Calculated properties

formula	space group	system	theory	remark	result	experiment
Pb2SnSr	P4/mmm	under 1 GPa pressure	LDA	doubtful	density of states within about 0.2 eV of the Fermi level 0.388 states/eV per atom; mean Fermi velocity 4.688 10⁵ m/s	-
CoGeMnNi	F-43m	-	PBE	-	lowest optical phonon at the zone centre (negative if imaginary) 184.4 cm⁻¹	-
Mo2SSe3	-	two-dimensional crystal	PBE	-	hole mass (harmonic mean over directions) 0.640 m_e	-
Al2AsP	R3m	-	PBEsol	-	mean electron mass 0.31 m_e	-
Bi3SbTe6	Pm	+1.2% uniaxial strain along [100]	HSE06	-	theoretical band gap 0.66 eV	-
tetragonal perovskite O3PbTi	-	-0.75% [001] uniaxial strain	PBE0	-	theoretical smallest direct gap 4.627 eV	-
As3Ga5P2	Cm	-	PBEsol	-	theoretical band gap 0.93 eV	GaAs0.6P0.4 (alloy, F-43m): band gap = 1.91 eV (300 K)
BiGe2LiO6	P4/mmm	under 6 GPa pressure	PBE	-	lattice constant a 3.733 Å; lattice constant c 7.594 Å; density 7.174 g/cm³; mean distance to the nearest neighbour 2.014 Å; shortest distance from Ge to its first shell of neighbours 1.799 Å; longest distance from Ge to its first shell of neighbours 1.997 Å	-
rhombohedral Cl3Cr	-	-	LDA	-	largest spin moment on one atom 3.121 μB	ordered moment = 2.86 μB (for Cr, at 5.5 K, by neutron diffraction, on a single crystal)
In2AlSbAs2	Imm2	-	PET-MAD-S 1.6 (machine-learned potential)	-	volume 28.6 Å³/atom	-
HfPtS4	P2/m	(100) biaxial strain, ε = +2.4%	HSE06@PBE	-	theoretical band gap 1.15 eV	-
As2Br2GaTa	Pm	-	r2SCAN+rVV10	-	theoretical smallest direct gap 0.903 eV	-
Al3GaIn2N6	Cm	-	MACE-MPA-0 (machine-learned potential)	-	elastic Debye temperature 588.0 K	-
wurtzite InP	P63mc	strained +6.75% in shear between [11-20] and [1-100]	GFN1-xTB (tight binding)	-	energy relative to the unstrained cell 9.918 meV/atom; shear stress 1.773 GPa	-
BC8 C	-	-	HSE06	-	theoretical band gap 3.55 eV	C (diamond, Fd-3m): band gap = 5.5 eV
PbRuO4	Cmmm	at 4 GPa	MACE-MPA-0 (machine-learned potential)	-	volume 12.7 Å³/atom	-